DFT results

- Ba3ReH7 [P63/mmc]: PBE0@PBE calculated band gap 1.96 eV
- GeS, sheet: HSEsol calculated band gap 2.31 eV
- BaO₂Sn [P4mm], -1.5% biaxial strain in the (001) plane: HSE03 calculated band gap 1.48 eV
- MgO₂Zn [P4/mmm]: GW (G₀W₀@PBE) calculated band gap 2.90 eV [observed: Mg0.5Zn0.5O (alloy): band gap 4.5 eV (film, metastable solid solution)]
- ScIn2GaO6 [R3]: HSE06 calculated band gap 3.70 eV
- Cu2ZnSnS4 [I-42m], +2.4% biaxial strain in the (100) plane: LDA+U calculated band gap 0.40 eV
- Na2LiF3 [P-3m1], +1% biaxial strain in the (0001) plane: GW (G₀W₀@PBE) calculated band gap 10.72 eV
- Sc2YAl3O9 [Cmmm], at 6 GPa: vdW-DF-cx calculated band gap 1.67 eV
- Ga₈N₅P₃ [P3m1], +3% biaxial strain in the (0001) plane: GGA-PBE calculated band gap 0.00 eV
- AlInSb₂ [R3m]: PBE0@PBE calculated band gap 1.40 eV
- demicheleite-(Cl) (BiClS): PBE+D3 calculated band gap 1.76 eV [observed: band gap 1.9 eV (powder)]
- 18R-SZn, +1% uniaxial strain along [0001]: GGA-PBEsol calculated band gap 2.06 eV [observed: unstrained SZn (zinc blende, F-43m): band gap 3.68 eV (direct, bulk)]
- Cd₂SeTe [R-3m], -2.4% biaxial strain in the (0001) plane: GGA-PBEsol calculated band gap 0.00 eV
- BiAlO3 [R-3c]: HSE06@PBE calculated band gap 3.58 eV
- C₂Hf₅N₄Ti [P-3m1]: PW91 calculated band gap 0.00 eV
- O₂Zr [Pbca]: HSEsol calculated band gap 5.41 eV [observed: O2Zr (phase not stated): band gap 5.8 eV (gate oxide)]
- HfO₄Ti [C2/m], +2.4% biaxial strain in the (001) plane, other dimensions held: GGA-PBEsol calculated band gap 2.68 eV [observed: HfO4Ti (orthorhombic, Pbcn): optical gap 3.42 eV (film, annealed, indirect allowed transition, XPS Hf:Ti 0.38:0.62, optical absorption)]
- GaInSe₃ [R32], on the lattice of InGaS3: LDA (remark: doubtful: the gap is so narrow that the bands may be crossed or inverted) calculated band gap 0.03 eV
- Fe₂Ni₃Pd₂Pt [Pmm2], on the lattice of Fe2CoPd2Ni3: LDA calculated band gap 0.00 eV
- NbO₆Pb₂Sn [P4/mmm]: vdW-DF-C09 calculated band gap 0.00 eV
- Cd₅PbS₅Se [P3m1], at 0.5 GPa: GGA-PBE calculated band gap 0.82 eV
- β-N₄Si₃, at 9 GPa: r²SCAN0 calculated band gap 7.05 eV [observed: N4Si3 (amorphous) at ambient pressure: band gap 5.0 eV (approximate value)]
- rock salt CdTe: HSE03 calculated band gap 0.00 eV [observed: CdTe (F-43m): band gap 1.5 eV (bulk)]
- WMo5C6 [Amm2], -1.5% uniaxial strain along [001]: GGA-PBE calculated band gap 0.00 eV
- K2PO3F [Pnma]: HSE06@PBE calculated band gap 6.47 eV
- GeSe₃Sn₂ [P-3m1], -0.75% biaxial strain in the (0001) plane: GGA-PBE calculated band gap 0.00 eV
- pyrite FeS₂ [Pa-3]: r²SCAN calculated band gap 0.59 eV
- Cl₄Cs₆O [R-3c]: GGA-PBE calculated band gap 2.29 eV
- AuRb [Pm-3m], on the lattice of CsAu: LDA calculated band gap 0.00 eV
- NbRu₄Ta₃ [Pmmm], at 1.5 GPa: BLYP calculated band gap 0.00 eV
- CsGaO₂ [Fd-3m]: HSE06@PBE calculated band gap 4.73 eV
- AlIn₂PbSr₂ [P3m1], +3.6% uniaxial strain along [1-100], other dimensions held: GGA-PBE calculated band gap 0.00 eV